First-principles data

* (010) C2N2Ti3V surface (#12), 6.0 Å film: HSE06 (remark: doubtful: it includes the strain energy of another functional's geometry) specific surface energy 3.0 J m⁻²
* V5W4Ru (P4/mmm), (110) surface, 8.6 Å film: AM05 work function φ 4.4 eV
* Mg3Ga (P-6m2), (11-20) surface, 9.5 Å film: LDA (remark: doubtful) density of states within about 0.2 eV of the Fermi energy 0.428 states/eV per atom
* Mo-Co-Pt-Al compound Mo3Co2PtAl2 (#6), neutral vacant Mo site (site 3 of 3), 32-atom cell: r²SCAN (remark: doubtful: the cells may be in different spin or electronic states, so their differences needn't come from the stated change) density of states within about 0.4 eV of the Fermi energy 0.689 states/eV per atom, net spin magnetisation per cell 15.23 μB
* Mg2BrI3 (Pm), sheet, 2 layers: HSEsol computed lowest direct band-gap energy E_dir 4.545 eV, directionally averaged hole effective mass (harmonic mean) 0.485 m₀
* K2Al2O3F2 (C2/m), Ga substituting for Al, 12.5% Ga: HSE06 a 11.32 Å, b 8.219 Å, c-axis lattice parameter 6.173 Å, average distance from the dopant site to its 4 nearest neighbors 1.817 Å, ΔV/V (per-atom volumes) 0.848 %
* calcium copper zinc germanide Ca2Cu4ZnGe3 (#115), neutral C at an interstitial site, 30-atom cell: r²SCAN greatest distance moved by any host atom 0.390 Å
* Sc-Mn-Ni compound Sc2MnNi2 (#12), neutral vacant Mn site, 30-atom cell: PBEsol density of states within about 0.4 eV of the Fermi energy 0.961 states/eV per atom, spin polarization ratio near the Fermi energy -5.17 %, net spin magnetisation per cell 2.946 μB, largest local magnetic moment (spin contribution) 2.954 μB
* CeSb (Fm-3m): MACE-MPA-0 (machine-learned potential) cell volume per atom 32 Å³/atom
* Li4OsH6 (R-3c), neutral Os vacancy, 44-atom cell, from the pure elements: LAK (remark: doubtful: it includes the strain energy of another functional's geometry) E_form 5.6 eV
* Mo-Pt compound MoPt (#51), (110) facet, 5.8 Å film: PBEsol work function φ 4.7 eV
* Hf4PtSe6Te4 (P3m1), neutral Hf vacancy (site 4 of 4), 45-atom cell: r2SCAN+D3(BJ) average outward displacement of the defect's nearest neighbors 0.415 Å, greatest distance moved by any host atom 0.928 Å
* D024 TiPd3 (P63/mmc): HSE06 ΔEf -0.8 eV atom⁻¹ [expt.: formation enthalpy = -260 kJ/mol, or -0.674 eV per atom]
* ordered Ga0.6Al0.4P0.8Sb0.2 (#44): HISS computed lowest direct band-gap energy E_dir 1.775 eV
* B2NP (#160): PBEsol (remark: without LO-TO splitting) highest-frequency Γ mode without LO–TO splitting 1071 cm⁻¹
* Cd2S5Se2Zn5 (#160): PET-OMat-S (machine-learned potential) bulk elastic modulus 59 GPa
* Mg-Sc-Hf compound MgSc2Hf (#123), (110) facet, 4.5 Å film: r2SCAN+SOC work function φ 3.3 eV
* La-Rh-Bi compound La2RhBi4 (#115): BEEF-vdW density of states within about 0.4 eV of the Fermi energy 0.747 states/eV per atom
* MgWPt2 (P4/mmm), Pb substituting for Mg, 1 in 8: r²SCAN density of states within about 0.4 eV of the Fermi energy 0.495 states/eV per atom
* Ti6C5 (C2/m), (110) surface, 4.4 Å film: r²SCAN work function φ 2.7 eV
* Sc-Zr compound Sc4Zr5 (#139): MGGAC computed bandgap energy 0.0 eV
* iron iridium gallium germanide Fe4Ir2GaGe (#115): PBEsol+DMFT maximum long-time d-shell magnetic moment in the paramagnetic phase 2.561 μB, largest instantaneous d-electron local moment 2.771 μB
* indium zirconium selenide In2ZrSe3 (#11): r2SCAN+rVV10 a 8.128 Å, b 3.859 Å, c-axis lattice parameter 10.45 Å
* (010) ordered Cd0.4Hg0.6S0.2Te0.8 surface (#8), 6.8 Å film: r2SCAN+D4 (remark: doubtful: it includes the strain energy of another functional's geometry) specific surface energy 0.3 J m⁻²
* ordered Hg0.25Mg0.125Cd0.625Te (#6): PET-OMat-S (machine-learned potential) G_VRH 12.79 GPa, VRH-averaged elastic modulus E 34.07 GPa, largest normal-mode wavenumber at the simulation cell's Brillouin-zone center 240.0 cm⁻¹, mixing energy relative to HgCd3Te4 and HgMg3Te4 in the R3m structure 0.128 meV/atom, Voigt-Reuss-Hill Poisson ratio ν_VRH 0.332, isotropic aggregate VP 2.972 km/s
* YRu2CP (Cmcm), (100) surface, 3.7 Å film: r2SCAN+SOC work function φ 4.2 eV
* Y-Cu-In compound YCuIn (#189), (10-10) facet, 6.4 Å film: r²SCAN work function φ 3.2 eV
* Ir-Rh compound Ir3Rh5 (#123), (110) facet, 9.5 Å film: r²SCAN average nearest-neighbor distance ⟨dNN⟩ 2.624 Å, film thickness t from the outermost nuclear positions 7.513 Å, closest atom–atom distance 2.601 Å
* Mg-Zr-Ag compound MgZrAg (#129), (110) facet, 11.6 Å film: PBEsol density of states within about 0.2 eV of the Fermi energy 0.772 states/eV per atom
* calcium tin oxide CaSn2O5 (#63), neutral vacant O site (3-fold site), 48-atom cell: HSE06 average outward displacement of the defect's nearest neighbors -0.093 Å, greatest distance moved by any host atom 0.506 Å
* ordered Sr0.25Ca0.75PdP (#25): r²SCAN ΔEf -1.1 eV atom⁻¹
* Ga6P4AsSb (Pm), Si substituting for As, 1 in 4: LDA (remark: doubtful: it includes the strain energy of another functional's geometry) ΔE_sub 1.0 eV